Simulation summary

1. In2SeS in P-6m2: r2SCAN+rVV10 calculated smallest valence-to-conduction band gap at the same k-point 0.931 eV
2. alpha-silicon nitride, +1.6% (11-20) biaxial strain: HSE06@PBE calculated smallest valence-to-conduction band gap at the same k-point 6.154 eV; vs measured: unstrained Si3N4 (P31c): optical gap 5.6 eV (powder, diffuse reflectance edge)